Simulation summary

* FeB-type MnB (Pnma), +1.5% uniaxial strain along [010]: PBEsol+SOC net spin moment 0.88 Bohr magnetons per atom [lab value: unstrained MnB (Pnma): saturation moment per atom = 0.96 μB (extrapolated to 0 K)]
* MnNi6Sn (P4/mmm): r²SCAN DOS within ~0.2 eV of E_F 0.606 states/eV per atom, spin polarization P close to the Fermi level -34.56 %, largest local spin magnetic moment μ_spin 3.645 μB
* In6PAs5 (C222, no. 21): PET-MAD-S 1.6 (machine-learned potential) (remark: without LO-TO splitting) highest Γ-point phonon frequency 298 cm⁻¹
* Co4Au5In (P4/mmm, no. 123): LDA net spin moment 0.63 Bohr magnetons per atom
* Sr2Mg2SiGe (Ima2, no. 46): r²SCAN volume per atom 26.0 Å³ per atom
* Pb2ZrSnO6 (Pm), +1.5% biaxial strain in the (001) plane: HSE06@PBE calculated minimum vertical band gap 3.626 eV
* MgSc2S4 (R-3m, no. 166): rev-vdW-DF2 calculated minimum vertical band gap 2.302 eV [lab value: MgSc2S4 (Fd-3m): band gap = 3.0 eV (powder, 300 K, optical)]
* BaSrHg2Sb2 (P-3m1, no. 164), under 4 GPa: SOGGA DOS within ~0.2 eV of E_F 0.347 states/eV per atom
* Au2AgSb (P4/mmm), on the lattice of Pd2AgSb: r²SCAN calculated bandgap energy 0.00 eV
* Cd2AuZn3 (R-3m, no. 166), -1% biaxial strain parallel to (0001): r²SCAN a-axis lattice constant 5.262 Å, unit-cell edge length c 12.71 Å, ρ_calc 10.10 g/cm3, average nearest-neighbor distance 2.758 Å, minimum distance from Cd to its nearest neighbors 3.060 Å, largest Cd–ligand distance in the first coordination shell 3.223 Å
* Y4Co3Zn (Pmm2, no. 25), (010) biaxial strain, ε_∥ = +1%, ε_⊥ = 0: PBEsol DOS within ~0.2 eV of E_F 1.022 states/eV per atom, spin polarization P close to the Fermi level -22.24 %, largest local spin magnetic moment μ_spin 0.787 μB, strain energy E_s 1.703 meV atom⁻¹, mean in-plane normal stress in the tension-positive convention 1.432 GPa
* χ-WCo3, (0001) biaxial strain, ε_∥ = +2.4%, ε_⊥ = 0: HSE06 (remark: doubtful) strain energy E_s 8.783 meV atom⁻¹, mean in-plane normal stress in the tension-positive convention 1.476 GPa
* BaHgSn (P63/mmc, no. 194): SG4 (remark: doubtful) DOS within ~0.2 eV of E_F 0.151 states/eV per atom
* PtZn2Sn (P63/mmc, no. 194), lattice fixed to that of PtZn2Ge: r²SCAN average nearest-neighbor distance 2.519 Å, mean Sn-site bond distance (CN = 3) 2.480 Å
* SrCaP4O8 (Cm, no. 8): r²SCAN+D3(BJ) ρ_calc 2.905 g/cm3, average nearest-neighbor distance 1.709 Å, a-axis lattice constant 16.68 Å, b-axis lattice constant 4.093 Å, unit-cell edge length c 6.376 Å, ∠(a, c) of the conventional cell 94.63 degrees
* Li2CaPbCl6 (R3): r²SCAN conduction-band effective mass 1.10 m₀